ordered TiGe₀.₅Si₁.₅ (Pmmn) | DFT (r2SCAN) | net magnetization 0.0 μB per atom
ordered CuGa₀.₅Al₀.₅O₂ (P3̄m1) | hybrid DFT (HSE06) | calculated minimum direct band gap 3.90 eV | bandgap calculated with spin–orbit coupling (SOC) 2.86 eV [experiment: CuGa0.5Al0.5O2 (alloy, R-3m): band gap = 2.84 eV (optical absorption)]
GeSeS (100) (P2₁/c) | r²SCAN+D4 | surface energy 0.1 J m-2
Pt3Rh4Se13 (P1) | r²SCAN+rVV10 | density ρ 8.38 g/cm3 | energy of cohesion 4.25 eV atom⁻¹ | N(EF) 0.353 per eV per atom
TaNbC2 (Fd-3m), interstitial H | DFT (r2SCAN) | binding energy of a single interstitial H atom -1.81 eV | ΔV on adding one H atom 3.9 Å³ | net cell magnetic moment change ΔM for one added H atom 0.00 μ_B
Ag₁₃Cu₄Te₃I₁₅ (Pmm2) | r²SCAN+rVV10 | shear modulus G 6 GPa | Young's modulus E 16 GPa
calcium tellurate (P2/c) | DFT (r2SCAN) | bulk modulus B0 109 GPa
Lu12Zr11PO41N (Cm), (110) surface | DFT (r2SCAN) | surface energy 1.3 J m-2